Formula & Symmetry & Case & observed & Functional & Result \\
\hline
PtSTe & P3m1 & - & - & rev-vdW-DF2 & volumetric mass density 8.778 g/cm3; average nearest-neighbour interatomic distance 2.565 Å; unit-cell parameter a 3.770 Å; length of lattice vector c 10.90 Å; average distance from the Pt site to its 6 nearest neighbors 2.565 Å \\
Pt$_2$CoNi & I$\bar{4}$m2 & - & - & DFT (PBEsol) & volumetric mass density 16.32 g/cm3; average nearest-neighbour interatomic distance 2.608 Å; unit-cell parameter a 3.689 Å; length of lattice vector c 7.593 Å; average distance from the Pt site to its 12 nearest neighbors 2.634 Å \\
MnZn$_3$ & Pm$\bar{3}$m & - & a = 3.85 Å (L1_2, alpha, stable below 320 C) & DFT-LDA & volumetric mass density 8.540 g/cm3; average nearest-neighbour interatomic distance 2.584 Å; unit-cell parameter a 3.655 Å; average distance from the Zn site to its 12 nearest neighbors 2.584 Å \\
B1 YSb & - & - & density 5.97 g/cm³ (cubic), a = 6.165 Å (single crystal, 293 K, single-crystal X-ray diffraction) & DFT (PBE) & volumetric mass density 5.888 g/cm3; average nearest-neighbour interatomic distance 3.097 Å; unit-cell parameter a 6.194 Å; average distance from the Sb site to its 6 nearest neighbors 3.097 Å \\
InSi$_2$PO$_8$ & I$\bar{4}$m2 & - & - & DFT (PBEsol) & volumetric mass density 4.714 g/cm3; average nearest-neighbour interatomic distance 1.698 Å; unit-cell parameter a 6.243 Å; length of lattice vector c 5.965 Å; average distance from the P site to its 8 nearest neighbors 1.994 Å \\
WMoSe4 & P-3m1 & - & - & rev-vdW-DF2 & volumetric mass density 8.002 g/cm3; average nearest-neighbour interatomic distance 2.540 Å; unit-cell parameter a 3.302 Å; length of lattice vector c 26.18 Å; average distance from the Se site to its 3 nearest neighbors 2.540 Å \\
ScBN2 & P-6m2 & - & - & rev-vdW-DF2 & volumetric mass density 2.452 g/cm3; average nearest-neighbour interatomic distance 1.828 Å; unit-cell parameter a 3.166 Å; length of lattice vector c 6.536 Å; average distance from the Sc site to its 3 nearest neighbors 1.828 Å \\
LaScAl$_2$O$_6$ & P$\bar{3}$m1 & - & - & DFT (PBE) & volumetric mass density 4.577 g/cm3; average nearest-neighbour interatomic distance 1.947 Å; unit-cell parameter a 3.481 Å; length of lattice vector c 11.54 Å; average distance from the Sc site to its 6 nearest neighbors 2.199 Å \\
CrNiB$_8$ & C2/m & - & - & DFT (PBEsol) & volumetric mass density 4.377 g/cm3; average nearest-neighbour interatomic distance 1.790 Å; unit-cell parameter a 7.222 Å; cell length b 2.960 Å; length of lattice vector c 7.055 Å; conventional unit-cell parameter β 97.30 deg \\
In2NAs & P-4m2 & - & - & DFT (PBE) & volumetric mass density 6.003 g/cm3; average nearest-neighbour interatomic distance 2.357 Å; unit-cell parameter a 3.959 Å; length of lattice vector c 5.623 Å; average distance from the N site to its 4 nearest neighbors 2.274 Å \\
Ga$_2$CO & P$\bar{6}$m2 & - & - & DFT-LDA & volumetric mass density 6.190 g/cm3; average nearest-neighbour interatomic distance 1.994 Å; unit-cell parameter a 3.454 Å; length of lattice vector c 4.348 Å; average distance from the Ga site to its 5 nearest neighbors 2.066 Å \\
Sc2BAlN4 & P4/mmm & - & - & DFT (PBEsol) & volumetric mass density 3.991 g/cm3; average nearest-neighbour interatomic distance 1.970 Å; unit-cell parameter a 3.022 Å; length of lattice vector c 8.372 Å; average distance from the B site to its 6 nearest neighbors 2.047 Å \\
Pu2C3-type La$_2$C$_3$ & - & biaxial ε$_∥$ = +1.6%, (001) plane & unstrained La2C3 (I-43d): density 6.079 g/cm³ (X-ray density) & DFT (PBE) & volumetric mass density 5.941 g/cm3; average nearest-neighbour interatomic distance 1.867 Å; distance from lanthanum to the closest atom in its first coordination shell 2.677 Å; largest La–ligand distance in the first coordination shell 3.051 Å; (001) out-of-plane strain -0.980 % \\
ZrC & P6$_3$mc & - & ZrC (Fm-3m): density 6.44 g/cm³ & DFT (r2SCAN) & volumetric mass density 5.223 g/cm3; average nearest-neighbour interatomic distance 2.195 Å; unit-cell parameter a 3.631 Å; length of lattice vector c 22.99 Å; average distance from the Zr site to its 4 nearest neighbors 2.202 Å \\
sphalerite-type CdSe & - & - & density 5.674 g/cm³ (sphalerite), a = 6.05 Å (sphalerite, 298 K) & DFT (PBEsol) & volumetric mass density 5.626 g/cm3; average nearest-neighbour interatomic distance 2.637 Å; unit-cell parameter a 6.091 Å; closest interatomic contact involving cadmium 2.637 Å \\
La$_2$YAlO$_6$ & Amm2 & - & - & DFT (PBEsol) & volumetric mass density 5.808 g/cm3; average nearest-neighbour interatomic distance 2.117 Å; unit-cell parameter a 3.530 Å; cell length b 9.409 Å; length of lattice vector c 8.432 Å; average distance from the Al site to its 4 nearest neighbors 1.838 Å \\
O & P3$_2$21 & - & O2 (γ, Pm-3n): density 1.34 g/cm³ (crystallographic) & r2SCAN+D3(BJ) & volumetric mass density 2.295 g/cm3; average nearest-neighbour interatomic distance 1.431 Å; unit-cell parameter a 6.267 Å; length of lattice vector c 3.064 Å; average distance from the O site to its 2 nearest neighbors 1.431 Å \\
Zr$_4$CN$_3$ & Pm$\bar{3}$m & - & - & DFT (PBE) & volumetric mass density 7.034 g/cm3; average nearest-neighbour interatomic distance 2.312 Å; unit-cell parameter a 4.624 Å; average distance from the Zr site to its 6 nearest neighbors 2.312 Å \\
CaZrAs$_2$ & R$\bar{3}$m & - & - & DFT (PBE) & volumetric mass density 5.039 g/cm3; average nearest-neighbour interatomic distance 2.808 Å; unit-cell parameter a 3.961 Å; length of lattice vector c 20.46 Å; average distance from the As site to its 6 nearest neighbors 2.855 Å \\
ZrN & P6$_3$/mmc & relaxed from P$\bar{3}$m1 & ZrN (fcc, Fm-3m): density 7.09 g/cm³ & DFT (PBEsol) & volumetric mass density 7.404 g/cm3; average nearest-neighbour interatomic distance 2.278 Å; unit-cell parameter a 3.165 Å; length of lattice vector c 5.441 Å; closest interatomic contact involving zirconium 2.278 Å \\
LaRuSi$_3$ & I4mm & - & a = 4.26, c = 9.938 Å (tetragonal BaNiSn3 type, powder X-ray diffraction) & DFT (PBE) & volumetric mass density 5.909 g/cm3; average nearest-neighbour interatomic distance 2.529 Å; unit-cell parameter a 4.269 Å; length of lattice vector c 9.999 Å; average distance from the Ru site to its 5 nearest neighbors 2.381 Å \\
PdCuIr$_4$ & P4/mmm & - & - & DFT (PBE) & volumetric mass density 15.24 g/cm3; average nearest-neighbour interatomic distance 2.590 Å; unit-cell parameter a 3.609 Å; length of lattice vector c 7.852 Å; average distance from the Ir site to its 10 nearest neighbors 2.809 Å \\
Sc2In3AlN6 & Fmmm & Fmmm order with 50% unlike pairs & - & DFT (r2SCAN) & volumetric mass density 6.491 g/cm3; average nearest-neighbour interatomic distance 2.211 Å; unit-cell parameter a 6.406 Å; cell length b 9.058 Å; length of lattice vector c 19.23 Å \\
TaVO4 & Cmmm & - & - & DFT (PBE) & volumetric mass density 7.256 g/cm3; average nearest-neighbour interatomic distance 2.003 Å; unit-cell parameter a 6.617 Å; cell length b 6.742 Å; length of lattice vector c 3.035 Å; average distance from the Ta site to its 6 nearest neighbors 2.006 Å \\